Calculated properties

PET-OMat-S (machine-learned potential) run on TiMoMgC (P63mc) finished: second-order elastic constant C44 = 47.64 GPa, Poisson's ratio (Voigt–Reuss–Hill average) = 0.250, isotropic aggregate VP = 6.138 km s⁻¹, aggregate shear-wave velocity VS = 3.542 km s⁻¹, Debye temperature ΘD from the average sound velocity = 477.4 K
HSE run on MgTl₂CdF₆ (P4/mmm, #123) finished: lattice constant a = 4.311 Å, c-axis lattice parameter = 8.525 Å, volumetric mass density = 6.911 g/cm3, mean NN distance = 2.250 Å, minimum first-shell distance around F = 1.936 Å, longest F–neighbour distance in the first coordination sphere = 2.156 Å
PBEsol+SOC run on PtNi (Pmmn, #59) finished: magnetization M = 0.48 μB/atom [experiment: PtNi (disordered, Fm-3m): saturation moment per atom 0.25 μB (disordered, vibrating sample magnetometer)]
GGA-PBEsol run on Ag₃RhCo₆ (P3m1, #156) finished: magnetization M = 1.03 μB/atom
WC run on CrRh (Pmma), +3.6% shear strain between [010] and [001] finished: N(E) within ~0.2 eV of EF = 1.021 states/eV per atom, average electron speed at the Fermi level = 3.414 10⁵ m/s
GGA-PBEsol run on SnPb₄Se₅ (R3̄m, #166) finished: ΔHf = -0.52 eV per atom
GGA-PBEsol run on CaI2 (Pnma) finished: volumetric mass density = 4.048 g/cm3, mean NN distance = 3.097 Å, lattice constant a = 15.15 Å, lattice parameter b = 4.486 Å, c-axis lattice parameter = 7.094 Å, mean Ca-site bond distance (CN = 7) = 3.298 Å [experiment: CaI2 (P-3m1): density 3.956 g/cm³]
MACE-MPA-0 (machine-learned potential) run on HfNi₆Al (Amm2, #38) finished: wavenumber of the lowest-lying optical phonon at the Brillouin zone centre (negative if imaginary) = 83.33 cm⁻¹
r2SCANh run on CsYO₂ (P6₃/mmc, #194), P = 10 GPa finished: calculated energy band gap = 4.17 eV
r²SCAN run on V₂Co₄PtGeSi₄ (I4mm, #107), P = 5 GPa finished: magnetization M = 0.26 μB/atom
r2SCAN+rVV10 run on RuTeCl (C2/m, #12) finished: ΔHf = -0.37 eV per atom
LDA run on In (Pa3̄, #205) finished: N(E) within ~0.2 eV of EF = 0.432 states/eV per atom
r²SCAN run on TiGeSe (P4/nmm, #129), constrained to the HfGeSe lattice finished: mean NN distance = 2.728 Å, mean Ti-site bond distance (CN = 9) = 2.822 Å
r²SCAN run on CaYPd₄Si₂P₂ (P4mm, #99), +3% strain along [110], no Poisson relaxation finished: reflectance (589 nm) = 43.52 %, index of refraction at 589 nm = 2.472, k at 589 nm = 2.335, index of refraction at 193 nm = 1.857, k at 193 nm = 1.695
rMS-RPBEl run on UVC₂ (Pnma, #62), uniaxial strain ∥ [001]: +1.5% finished: N(E) within ~0.4 eV of EF = 0.957 states/eV per atom
SCAN run on BaPd₂Sb₂ (I4/mmm, #139), +3.6% strain along [100], no Poisson relaxation finished: N(E) within ~0.2 eV of EF = 0.420 states/eV per atom
LDA run on C₂H₄O₂SSe (Pc, #7) finished: orientationally averaged effective hole mass (harmonic average) = 1.564 m_0
mBEEF run on Ni₂AgAl₃ (P3m1, #156) finished: N(E) within ~0.2 eV of EF = 0.404 states/eV per atom
vdW-DF2 run on monoclinic KO₃Cl finished: calculated energy band gap = 4.54 eV [experiment: band gap 8.0 eV (reflection and photoemission yield spectra)]
GGA-PBEsol run on LaHgPb (P6₃mc, #186) finished: ΔHf = -0.52 eV per atom
WC run on GeCN₂ (P6₃/mmc, #194) finished: average volume per atom = 13.4 Å³ per atom
GFN1-xTB (tight binding) run on Pd6Te (R-3m) finished: average volume per atom = 15.7 Å³ per atom
GGA-PBEsol run on Rb3ClBr2 (P-3m1), on the lattice of Cs3ClBr2 finished: bulk modulus = 6 GPa
HSE run on MgCd₂Zn₃S₆ (P3m1, #156), P3m1-ordered, unlike-pair fraction 29% finished: relative energy vs. the P3m1 ordering with 14% heteroatomic pairs = 0.880 meV/atom
SOGGA run on BaLiPt (P4/nmm, #129) finished: ΔHf = -0.46 eV per atom
r2SCAN+D3(BJ) run on Ta₂Te₉ (C2/c, #15) finished: average volume per atom = 32.5 Å³ per atom
HSE run on K2AgAuSe2 (P-6m2) finished: average volume per atom = 27.9 Å³ per atom
r²SCAN run on Mg₂RhAu₃Zn₁₀ (Cm, #8) finished: mean Rh-site bond distance (CN = 11) = 2.693 Å
GGA-PBEsol run on ZrO2 (P42/nmc), +0.75% shear strain between [001] and [110] finished: calculated min. direct gap = 4.096 eV [experiment: ZrO2 (tetragonal, P42/nmc): smallest direct gap 5.87 eV (film, nanostructure, 5 nm layers in Al2O3 nanolaminate, Al2O3 absorption subtracted, optical transmission and reflection)]
PET-OMat-S (machine-learned potential) run on Mg₃Hg₂Zn₃S₈ (P3m1, #156) (remark: without LO-TO splitting) finished: highest Γ-point phonon frequency = 369 cm⁻¹
GGA-PBEsol run on RuPt₂AgCu₄ (R3̄m, #166) finished: N(E) within ~0.2 eV of EF = 0.762 states/eV per atom, spin polarization around the Fermi energy = -18.74 %, max. atomic spin moment ms = 1.258 μB
SOGGA11 run on Pb₅Sn₂Se₇ (Immm, #71), Immm-ordered, unlike-pair fraction 29% finished: ΔHf = -0.48 eV per atom